First-principles data

Calculations on the (101) surface of CoRhGe2 in Pmn21 with RPBE (remark: relaxed again to a volume 9% larger than its try's) yield a DFT-RPBE adsorption energy E_ads of H of -0.30 eV, a DFT-RPBE adsorption energy E_ads of S of -0.92 eV and a ΔE_H* − ΔE_S* (RPBE) of 0.62 eV.
Calculations on WSi2N4 in P63/mmc, no. 194 with r2SCAN+rVV10 yield a volumetric mass density of 6.75 g cm⁻³, an energy above the convex hull of competing phases of 6 meV per atom and an E_coh per atom of 6.47 eV atom⁻¹.
With DFT (r2SCAN), we obtain for the (100) surface of BaIrSi3 in I4mm a work function φ of 3.41 eV.
Calculations on HfWC in P3m1 with DFT (r2SCAN) yield an atomic volume of 14.0 Å3/atom.
Calculations on Na3ScGe2Se6 in C2 with r2SCAN+rVV10 yield an atomic volume of 25.1 Å3/atom.
Calculations on Ca2AuC6 in P-3m1, no. 164 with DFT (r2SCAN) yield an area-weighted mean surface energy from the Wulff construction of 0.78 J m-2, a proportion of the equilibrium particle surface occupied by the dominant facet type of 55 %, a Wulff shape flatness of 4.07, an equilibrium crystal shape (ECS) elongation of 1, a sphericity Ψ of the equilibrium particle shape of 0.69 and a formation energy of a 5-nanometer particle of -0.127 eV atom⁻¹.
Calculations on the (10-14) facet of SnGeTe2 in R3m, no. 160 with r2SCAN+rVV10 yield an E_surf of 0.34 J m-2.
With DFT (r2SCAN), we obtain for Cs2Sr3Ti4O11F2 in Fmm2, no. 42 a magnetic moment per atom of 0.00 μ_B/atom.
With DFT (r2SCAN), we obtain for the (111) surface of Tl4Hf3O12 in P-1 an E_surf of 0.73 J m-2.
Calculations on BiGeSbO6 in P312, no. 149 with hybrid DFT (HSE06) yield a calculated E_g^dir of 4.18 eV and a calculated E_g (with SOC) of 3.19 eV.
Calculations on orthorhombic CaTiO3 with DFT-PBEsol yield a bulk modulus K of 186 GPa. Measurements on it find a bulk modulus of 171 GPa (high-pressure diffraction).
With DFT-PBEsol, we obtain for Ti8MoC6Sb2 in Cm, no. 8 a heat of formation of -0.77 eV atom⁻¹.